Calculated properties

GGA-PBE run on HAlS2, freestanding sheet finished: calculated E_gap = 2.02 eV
DFT-LDA run on NiBe in Pm-3m, cubic finished: calculated E_gap = 0.00 eV
GGA-PBE run on Al3La, thin film exposing the (0001) face, about 9 Å thick, with gold in place of the outermost aluminum finished: calculated E_gap = 0.00 eV
DFT-LDA run on CoSO in P3m1, trigonal finished: calculated E_gap = 0.00 eV
DFT-LDA run on PtSi, thin film exposing the (010) face, about 7 Å thick, with cobalt in place of the outermost platinum finished: calculated E_gap = 0.00 eV
GGA-PBE run on LiI, (110) film, about 11 Å thick, with H for the outermost I finished: calculated E_gap = 2.71 eV
DFT-LDA run on Hg5Se4Te in I-4m2 finished: calculated E_gap = 0.00 eV
GGA-PBE run on InAg3, thin film exposing the (111) face, about 10 Å thick, with bismuth in place of the outermost indium finished: calculated E_gap = 0.00 eV
vdW-DF-C09 run on Sc2BC2, (110) film, about 9 Å thick, with Be for the outermost Sc finished: calculated E_gap = 0.00 eV
PBE0@PBE run on MgO in Fm-3m finished: calculated E_gap = 6.92 eV [experimental value: band gap 7.8 eV (rock-salt, approximate)]
PBE0@PBE run on Sn3SSe5 in P31m, trigonal, freestanding sheet, 1-layer finished: calculated E_gap = 2.35 eV [experimental value: bulk Sn3SSe5 (alloy, P-3m1): optical gap 1.41 eV (300 K, piezoreflectance)]
DFT-LDA run on SnRu2SeS2 in Pc, monoclinic, (010) facet, film thickness 12.0 Å finished: calculated E_gap = 0.00 eV
PBE0@PBE run on α-NaS in P-62m, hexagonal, (10-10) facet, film thickness 17.6 Å finished: calculated E_gap = 2.22 eV
GGA-PBEsol run on Al3In2As5 in R3m, rhombohedral, (11-20) facet, film thickness 8.3 Å finished: calculated E_gap = 1.09 eV
GGA-PBEsol run on cubic GaAs, (110) facet, film thickness 4.0 Å finished: calculated E_gap = 1.53 eV [experimental value: bulk GaAs (zincblende, F-43m): band gap 1.43 eV]
HSE06@PBE run on ZnCdSe2 in R3m, rhombohedral finished: calculated E_gap = 1.60 eV [experimental value: ZnCdSe2 (alloy, F-43m): band gap 2.1 eV (experimental value quoted from Adachi's 2009 compilation)]
revPBE run on m-ZrO2, (100) facet, film thickness 10.1 Å finished: calculated E_gap = 3.50 eV [experimental value: bulk ZrO2 (P21/c): band gap 5.5 eV]
PW91 run on GeBiSbTe3Se, sheet finished: calculated E_gap = 0.76 eV
r²SCAN run on GaInSSe in R3m, rhombohedral, freestanding sheet, 1-layer finished: calculated E_gap = 2.34 eV
GGA-PBE run on GaIn2As3, thin film exposing the (11-20) face, approximately 11 Å thick, {110} in cubic notation, with antimony replacing the outermost arsenic finished: calculated E_gap = 0.60 eV
DFT-LDA run on MoNbS4 in Pmn2_1, orthorhombic finished: calculated E_gap = 0.00 eV
GGA-PBEsol run on β-cristobalite SiO2 in I-42d, tetragonal, (110) facet, film thickness 7.1 Å finished: calculated E_gap = 3.66 eV [experimental value: bulk SiO2 (amorphous): band gap 8.9 eV (approximate)]
GGA-PBEsol run on CoRu3 in C2/m, monoclinic, (001) facet, film thickness 4.6 Å finished: calculated E_gap = 0.00 eV
HSE06@PBE run on SnMgSSe in R3m, rhombohedral, (11-20) facet, film thickness 7.8 Å finished: calculated E_gap = 1.92 eV
r²SCAN run on AlGa2In2P5 in R3m, rhombohedral, (11-20) facet, film thickness 4.0 Å finished: calculated E_gap = 2.24 eV
HSE06@PBE run on ZrSSe in Imma, (110) surface, 10.7 Å film finished: calculated E_gap = 1.58 eV [experimental value: bulk ZrSSe (alloy, P-3m1): band gap 1.32 eV (optical absorption)]
optB86b-vdW run on GeSb2Te4 in R3m, rhombohedral, freestanding sheet, 1-layer finished: calculated E_gap = 0.28 eV
HSE06@PBE run on InAlGa4N6 in Cm finished: calculated E_gap = 2.63 eV
HSE run on Sn2SiGe3 in Cm, (010) surface, 4.3 Å film, hydrogen-capped finished: calculated E_gap = 2.43 eV
GGA-PBEsol run on Al5P2As2Sb in Imm2, orthorhombic finished: calculated E_gap = 0.84 eV
GGA-PBEsol run on NiRu in R-3m, rhombohedral, (11-20) facet, film thickness 7.8 Å finished: calculated E_gap = 0.00 eV
GW (G0W0@PBE) run on Pb2TeSe in P4/mmm, tetragonal finished: calculated E_gap = 0.47 eV [experimental value: PbSe0.5Te0.5 (alloy, Fm-3m): band gap 0.3 eV (300 K, optical gap)]